Simulation summary

| formula | symmetry | system | measured | theory | remark | result |
|---|---|---|---|---|---|---|
| Mg₄GeSiO₈ | #82 | - | - | DFT-r2SCAN | doubtful | hole effective mass (harmonic mean over directions) 4.408 m0 |
| orthorhombic NiGe | #62 | under biaxial strain of -3.6% in the (001) plane | unstrained NiGe (Pnma): volume 13.40 Å³/atom (diffraction) | MACE-MPA-0 (machine-learned potential) | - | V/N 13.4 Å³/atom |
| ScTaO₄ | #65 | -3% equibiaxial strain in (100), other strain components zero | - | MACE-MPA-0 (machine-learned potential) | - | total energy per atom referenced to zero strain 35.88 meV atom⁻¹; direction-averaged in-plane stress σip (positive for tension) -17.08 GPa |
| Se | P3121 | +1% biaxial strain in the (0001) plane | unstrained Se (P3221): smallest direct gap 1.95 eV (at an unstated temperature) | PBE+D3(BJ) | - | calculated Eg (direct) 0.612 eV |
| Cd₂HgTe₃ | #44 | - | - | WC | - | V/N 33.8 Å³/atom |
| BaCaTi2O6 | R3m | - | - | DFT-PBEsol | - | hole effective mass (harmonic mean over directions) 1.245 m0 |
| ScSi2NbO8 | I-4m2 | +3.6% biaxial strain in the (001) plane | - | DFT-HSE06 | - | calculated Eg (direct) 4.234 eV |
| Zr3HfO8 | Pmm2 | +3% uniaxial strain along [001] | - | DFT-r2SCAN | - | lattice parameter along the a axis 3.583 Å; lattice parameter b 7.162 Å; unit-cell parameter c 5.369 Å; density 6.992 g/cm^3; mean nearest-neighbor separation 2.056 Å; shortest bond length from O to its first coordination sphere 2.046 Å |
| CoCu₃ | #65 | under biaxial strain of +3% in the (001) plane | - | DFT-PBEsol | - | V/N 11.5 Å³/atom |
| In₃V₂As₃ | #155 | - | - | DFT-PBEsol | - | V/N 19.2 Å³/atom |
| TaWCr₂N₂ | #99 | - | - | PET-OMat-S (machine-learned potential) | without LO-TO splitting | highest-frequency Γ mode without LO–TO splitting 577 cm^-1 |
| ScLuTi₂O₆ | #164 | under biaxial strain of +0.8% in the (10-10) plane | - | SevenNet-l3i5 (machine-learned potential) | - | total energy per atom referenced to zero strain 1.180 meV atom⁻¹; direction-averaged in-plane stress σip (positive for tension) 1.951 GPa |
| Cu₂PbPAs | #99 | - | - | DFT-PBE | - | lattice parameter along the a axis 3.794 Å; unit-cell parameter c 7.429 Å; density 6.836 g/cm^3; mean nearest-neighbor separation 2.536 Å; shortest bond length from P to its first coordination sphere 2.405 Å; largest P–ligand distance in the first coordination shell 2.405 Å |
| demicheleite-(I) (BiSI) | - | uniaxial [100] strain of -4.5% | - | AM05 | - | me* 0.33 m0 |
| NaCl-type LuBi | - | uniaxial [111] strain of +1.6% | - | DFT-PBEsol | - | frequency of the lowest Γ-point optical mode (negative values denote imaginary frequencies) 118.2 cm^-1 |
| Sc₂O₂Se | #139 | - | - | DFT-HSE06 | - | calculated Eg (direct) 3.150 eV |
| SnBi₂Sb₂Te₇ | #156 | - | - | HSE06@PBE | doubtful: the step to a band edge, which was taken from another method's bands, may not hold here | calculated Eg (direct) 0.344 eV |
| MnVS₄ | #65 | - | - | MACE-MPA-0 (machine-learned potential) | - | Voigt–Reuss–Hill shear modulus 28.14 GPa; Hill-averaged Young's modulus 75.15 GPa; Poisson's ratio νH in the Hill approximation 0.335; longitudinal sound speed in the polycrystalline material 5.483 km/s; polycrystalline shear wave velocity 2.731 km/s; Debye temperature derived from elastic moduli 353.6 K |
| Sc3Al2N5 | R-3m | -1% biaxial strain in the (11-20) plane | - | DFT-PBE | - | total energy per atom referenced to zero strain 3.312 meV atom⁻¹; direction-averaged in-plane stress σip (positive for tension) -5.045 GPa |
| LiCSe2 | P21/c | - | - | LAK | - | hole effective mass (harmonic mean over directions) 0.902 m0 |
| monoclinic TiO | C2/m | -2% biaxial strain in the (001) plane | - | DFT-PBE | doubtful: the average over energy may be far from the value at the Fermi level itself, and can even change the other way | electronic density of states near the Fermi level (within about 0.2 eV) 0.337 states/eV per atom |
| Ta₄NbC₅ | #139 | - | - | PET-OMat-S (machine-learned potential) | - | formation energy per atom -0.62 eV/atom |
| GaAl3PAs3 | Cm | -0.8% uniaxial strain along [010] | - | DFT-PBE | - | largest P–ligand distance in the first coordination shell 2.411 Å; average transverse strain 0.189 % |
| La3Ti2AlO9 | P4/mmm | +2% biaxial strain in the (100) plane, other dimensions held | - | PET-MAD-S 1.6 (machine-learned potential) | - | total energy per atom referenced to zero strain 11.69 meV atom⁻¹; direction-averaged in-plane stress σip (positive for tension) 7.641 GPa |